We ran Tersoff (force field) on ST12 germanium and found that its volume is 21.8 Å³/atom. Experiment gives Ge (P43212) a volume of 20.45 Å³/atom (diffraction).
When S2Se3Te3Ti4 (P3m1, #156) is calculated with PBE+D3(BJ), the lowest optical phonon at the zone centre (negative if imaginary) is 12.31 cm⁻¹.
When GeSbScTe4 (R3m, #160) is calculated with r2SCAN (remark: doubtful), the density of states within about 0.2 eV of the Fermi level is 0.050 states/eV per atom.
When marcasite-type ruthenium diphosphide (+2% uniaxial strain along [100]) is calculated with LDA (remark: without LO-TO splitting), the highest zone-center phonon frequency is 508 cm-1.
When In3ScN4 (Pc) (on the lattice of In3AlN4) is calculated with LDA, the mean electron effective mass is 0.20 m_e.
When NaLiMg2Pd2H6 (P-3m1) is calculated with revPBE, the calculated band gap is 0.00 eV.
When Ge2N4Si (Pm, #6) is calculated with B3LYP, the calculated smallest direct gap is 5.138 eV.
We ran PBEsol on monoclinic GaInO3 (C2/m, #12) (-1.5% uniaxial strain along [010], other dimensions held) and found that its calculated smallest direct gap is 1.793 eV. In the lab, unstrained GaInO3 (β-Ga2O3 type, C2/m) shows a band gap of 3.3 eV (approximate).
When Al2InN4Sc (P3m1, #156) (-1.5% biaxial strain in the (11-20) plane) is calculated with rSCAN, the hole mass (harmonic mean over directions) is 0.785 m_e, the energy relative to the unstrained cell is 5.536 meV/atom and the mean in-plane stress, positive in tension is -4.501 GPa.
When Nb3W (P4/mmm, #123) is calculated with PET-OMat-S (machine-learned potential), the volume is 17.6 Å³/atom.
When FeMnNiPt (Pmmm, #47) (+1% biaxial strain in the (100) plane) is calculated with PBEsol (remark: not the ground state), the lattice constant a is 3.586 Å, the lattice constant b is 3.665 Å, the lattice constant c is 3.709 Å, the density is 12.42 g/cm³, the mean distance to the nearest neighbour is 2.564 Å and the shortest distance from Fe to its first shell of neighbours is 2.564 Å.
We ran HSE06 on Li2MgPb (P63/mmc) and found that its calculated band gap is 0.00 eV.
When Hf2ZrSiO8 (R3m) is calculated with PBE, the calculated band gap is 2.44 eV.
We ran PBE+U on a 2D sheet of ordered W0.5Mo0.5Se2 and found that its electron affinity is 3.94 eV.
When Hf8O13 (R-3, #148) (+1.6% biaxial strain in the (10-10) plane) is calculated with PBE0@PBE, the calculated smallest direct gap is 2.046 eV.
We ran PBE+D3(BJ)-ATM on GaMg14W (Amm2, #38) (remark: doubtful: it includes the strain energy of another functional's geometry) and found that its formation energy is 0.13 eV/atom.